DFT results

Crystal & Symmetry & Case & Method & Result & experiment \\
\hline
TaMoSi$_{2}$C$_{4}$ & P3m1, No. 156 & at 2 GPa & r2SCAN & lattice constant a 3.139 Å; lattice constant c 11.01 Å; density 6.738 g/cm³; mean distance to the nearest neighbour 1.946 Å; shortest distance from Mo to its first shell of neighbours 2.015 Å; longest distance from Mo to its first shell of neighbours 2.122 Å & - \\
TbNiC2 & Amm2 & - & PBEsol & lattice constant a 3.559 Å; lattice constant b 4.488 Å; lattice constant c 5.915 Å; density 8.495 g/cm³; mean distance to the nearest neighbour 1.817 Å & - \\
n-butane (C$_{4}$H$_{10}$) & - & at 4 GPa & HSE06+D3 & lattice constant a 5.258 Å; lattice constant b 4.773 Å; lattice constant c 7.005 Å; density 1.131 g/cm³; mean distance to the nearest neighbour 1.089 Å; shortest distance from H to its first shell of neighbours 1.087 Å & C4H10 (P21/c): a = 5.708, b = 5.174, c = 7.87 Å (65 K, neutron powder diffraction, on the paper's own axes) \\
Sc2CuGa3 & P3m1 & - & r2SCAN & lattice constant a 4.216 Å; lattice constant c 6.696 Å; density 5.841 g/cm³; mean distance to the nearest neighbour 2.597 Å & - \\
Co2Pt & Cmcm & -3.6% uniaxial strain along [100] & PBEsol & lattice constant a 7.572 Å; lattice constant b 4.525 Å; lattice constant c 4.189 Å; density 14.48 g/cm³; mean distance to the nearest neighbour 2.502 Å; shortest distance from Co to its first shell of neighbours 2.502 Å & - \\
EuAg$_{2}$Cu$_{9}$ & P6$_{3}$/mmc, No. 194 & - & PBE+U & lattice constant a 5.075 Å; lattice constant c 16.07 Å & - \\
HfZr$_{4}$N$_{5}$ & I4/mmm, No. 139 & - & r2SCAN & lattice constant a 3.229 Å; lattice constant c 22.92 Å; density 8.522 g/cm³; mean distance to the nearest neighbour 2.270 Å; shortest distance from N to its first shell of neighbours 2.237 Å; longest distance from N to its first shell of neighbours 2.324 Å & - \\
NiCu4 & P42/m & at 12 GPa & r2SCAN & lattice constant a 5.551 Å; lattice constant c 6.862 Å; density 9.828 g/cm³; mean distance to the nearest neighbour 2.446 Å; shortest distance from Ni to its first shell of neighbours 2.444 Å; longest distance from Ni to its first shell of neighbours 2.484 Å & - \\